crystal & symmetry & measured & method & remark & result \\
\hline
V4O7F & #8 & - & r2SCAN+U fit to orders, Monte Carlo & - & Curie temperature by the fit to orders 197 K \\
HfPd4Pt4 & #139 & - & r2SCAN & - & volume 15.5 Å³/atom \\
CoO2 & R-3m & - & r2SCAN & the magnetic order is undecided & magnetic moment 0.00 μB/atom \\
CrF3 & #167 & - & r2SCAN+U & - & volume 11.6 Å³/atom \\
Cs2GeBr2Cl2 & #139 & - & r2SCAN & - & magnetic moment 0.00 μB/atom \\
Na2PdSe2 & #71 & - & r2SCAN+rVV10 & - & formation energy -0.92 eV/atom \\
Ta5Sn2Si & #140 & - & r2SCAN & - & theoretical band gap 0.00 eV \\
La2MgTiO6 & P21/c & volume 12.10 Å³/atom (diffraction) & r2SCAN & - & volume 12.2 Å³/atom \\
DyLuS2 & #123 & - & r2SCAN & 4f moments left out & magnetic moment 0.00 μB/atom \\
CoNi2Pt & #139 & - & r2SCAN & - & largest atomic moment 2.05 μB; magnetisation 0.95 T; size of the spin polarisation at Fermi level 72 %; lead of parallel spins over the best other order 81 meV per magnetic atom \\
Pd2PtCu & #129 & - & r2SCAN & - & density 13.72 g/cm³; cohesive energy 4.52 eV/atom; states at Fermi level 1.138 per eV per atom \\
KO3 & #140 & - & r2SCAN+rVV10 & - & bulk modulus 25 GPa \\